Simulation summary

rhombohedral CdHgSTe (R3m), P incorporated on the S sublattice (PS), 1 in 7 by PBE -> computed energy separation between the highest filled and lowest empty states 0.000 eV
NbWMoS6 (Cm), sheet, 2 layers by rev-vdW-DF2 -> WF 6.09 eV
Na2ReI3Br3, 2D slab by r2SCAN -> ionization potential 6.57 eV
cubic CdO (Fm-3m), Hg incorporated on the Cd sublattice (HgCd), 1 in 16 by r2SCAN -> substitution energy 2.10 eV
triclinic SiO2 (P1) by r2SCAN -> computed widest band gap in the vicinity of the Fermi level 6.396 eV, computed energy separation between the highest filled and lowest empty states 6.396 eV [measured: SiO2 (P3221): optical gap 9.65 eV (low-loss EELS onset)]
WIrO4 (Cmmm), (010) surface, 13.5 Å film by PBE -> WF 4.90 eV
alpha-Ta2C, Ti incorporated on the Ta sublattice (TiTa), 1 in 18 by PBEsol -> substitution energy -0.08 eV
InAlSb2 (I-42d) by PBEsol -> mean atomic volume 31.8 Å³ per atom
orthorhombic ordered Ga0.6Al0.4Sb (Imm2) by PET-OMat-S (machine-learned potential) -> mean atomic volume 30.1 Å³ per atom
Bi3SbSe2Te4, 2D slab by revPBE -> computed electronic band gap 0.83 eV
Zr2CS MAX phase by PBEsol -> unit cell dimension a 3.386 angstrom, c 12.10 angstrom [measured: a = 3.41, c = 12.148 Å (powder XRD)]
Ir, substitutional Fe (FeIr), 1 in 27 by revPBE -> density of electronic states g(E) within roughly 0.4 eV on either side of the Fermi level 0.898 states/eV per atom, spin polarization near the Fermi level 5.28 %, net spin magnetisation per cell 1.838 μB, maximum atom-resolved spin moment 2.493 μB